With r2SCAN+D3(BJ), we obtain for Hf2Zr2S5Se3 (Pm) (+1.5% shear strain between [100] and [010]) an average distance from each atom to its closest neighbor of 2.570 angstrom, a shortest S–neighbor distance in the first coordination shell of 2.527 angstrom and a longest S bond length in the first coordination shell of 2.575 angstrom. With DFT (r2SCAN), we obtain for La2Cd2Ge (Cmcm) (-1.5% uniaxial strain along [100]) a longest Cd bond length in the first coordination shell of 2.787 angstrom. Calculations on MnNiF6 (R-3) with DFT-PBEsol yield a Hill shear modulus of 38.94 GPa, an E_VRH of 86.32 GPa, a c11 of 76.93 GPa, a c12 of -12.39 GPa, a c13 of 32.80 GPa and a c33 of 110.8 GPa. With MS-PBEl, we obtain for CrMoSi2C4 (P3m1) (remark: doubtful: it includes the strain energy of another functional's geometry) an enthalpy of formation of 0.22 eV per atom. With DFT (r2SCAN), we obtain for Li3Y3AgCuZn (P-6) an enthalpy of formation of -0.15 eV per atom. With hybrid DFT (HSE06), we obtain for W2Mo2SeTe7 (Cm) (-1% biaxial strain in the (100) plane) a theoretical direct band gap of 1.301 eV. Calculations on Mg2Cd2ZnS5 (P1) (P1 order with 55% unlike pairs) with DFT-PBEsol yield a ΔE relative to the Cm configuration of -1.267 meV/atom. With DFT (r2SCAN), we obtain for Sc3Au2Zn2In2 (Cm) (on the lattice of Sc3Au2Al2Zn2) a Debye temperature from elastic constants of 324.2 K. Calculations on alpha-WSnO4 (+3% shear strain between [001] and [100]) with DFT (r2SCAN) yield a theoretical bandgap energy of 1.35 eV. Experimentally, unstrained WSnO4 (α, Pnna) has a band gap of 1.7 eV (approximate). With hybrid DFT (HSE06), we obtain for NaBaVF6 (P312) (-0.5% biaxial strain in the (0001) plane) a lattice strain Δd/d0 of the (0001) planes of 0.605 %. Calculations on BaAt2 (P-3m1) with r2SCAN+D3(BJ) yield an enthalpy of formation of -2.03 eV per atom. Calculations on FeSi (Pm-3m) with N12 yield a density of electronic states g(E) within roughly 0.2 eV on either side of the Fermi level of 0.390 states/eV per atom. Calculations on Cu4PdSn (C2) with DFT (LDA) (remark: doubtful: it includes the strain energy of another functional's geometry) yield an enthalpy of formation of -0.09 eV per atom. Calculations on Cu2InGaO4 (P-6m2) with MACE-MPA-0 (machine-learned potential) yield a c44 of 27.69 GPa, a Hill-averaged Poisson ratio of 0.346, a longitudinal wave speed cL in a polycrystal of 5.579 km s⁻¹, a S-wave velocity of the polycrystalline material of 2.705 km s⁻¹ and a Debye temperature from elastic constants of 385.4 K. Calculations on GdInSe2 (R-3m) with MACE-MPA-0 (machine-learned potential) yield a lowest ω_opt(Γ) (< 0 if imaginary) of 38.16 1/cm. Calculations on ordered MnSe0.5Te0.5 (Pmmn) with SevenNet-l3i5 (machine-learned potential) (remark: not the ground state) yield a lowest ω_opt(Γ) (< 0 if imaginary) of 53.51 1/cm. With HSE06+D3(BJ), we obtain for fluorine (P21/c) a theoretical direct band gap of 6.035 eV. With SevenNet-l3i5 (machine-learned potential), we obtain for Au9Zn2Cu (Cmmm) a volume of 16.9 Å³/atom. With DFT-PBEsol, we obtain for Sr2Cu2SnGe3 (Amm2) a volume of 21.3 Å³/atom. Calculations on YAgAl (C2/m) with DFT-PBEsol yield a S-wave velocity of the polycrystalline material of 2.611 km s⁻¹ and a Debye temperature from elastic constants of 314.9 K. Calculations on Sc7Ge2Te2 (Imm2) (+1.5% uniaxial strain along [001], other dimensions held) with DFT-PBEsol yield a density of electronic states g(E) within roughly 0.4 eV on either side of the Fermi level of 1.021 states/eV per atom, a strain energy per atom of 1.472 meV/atom and an axial stress under uniaxial loading (tensile positive) of 1.705 GPa. Calculations on Y2CoMnO6 (R-3) with DFT-PBEsol (remark: without LO-TO splitting) yield a highest-frequency Γ mode without LO–TO splitting of 615 1/cm. Measurements on Y2CoMnO6 (P21/c) find a highest zone-centre phonon of 634 cm⁻¹ (polycrystal, 10 K, Raman). Calculations on KBrI6 (R-3m) with hybrid DFT (HSE06) yield a theoretical direct band gap of 2.017 eV. Calculations on Ta3Ru3Ga2 (R3m) with DFT (r2SCAN) yield an enthalpy of formation of -0.36 eV per atom. Calculations on Mn2Co3Al (Cmmm) with DFT (r2SCAN) yield a volume of 11.4 Å³/atom. Calculations on Al3N2As (Cmc21) (+1.5% biaxial strain in the (001) plane) with GLLB-SC yield an electron band mass of 0.38 mₑ. Calculations on Mg2CdSe2Te (Cmc21) with hybrid DFT (HSE06) yield a volume of 29.2 Å³/atom. With DFT-PBEsol, we obtain for Mn2NiZn3 (P4/mmm) a volume of 12.4 Å³/atom. Calculations on CuIn5S4Se4 (P-42m) with OFR2 yield an electron band mass of 0.12 mₑ. Calculations on Cu2HgSnS4 (C2) with DFT-PBEsol yield a volume of 20.9 Å³/atom. With DFT (r2SCAN), we obtain for Fe13Ni (Amm2) (remark: doubtful: it relaxed to a cell whose proportions differ from the given one's by over 8%) a magnetization M of 2.65 μ_B/atom. Calculations on Fe5Ru4Si3 (Imm2) (on the lattice of Fe5Co4Si3) with DFT (r2SCAN) yield an average distance from each atom to its closest neighbor of 2.379 angstrom and an average distance from the Ru site to its 8 nearest neighbors of 2.422 angstrom.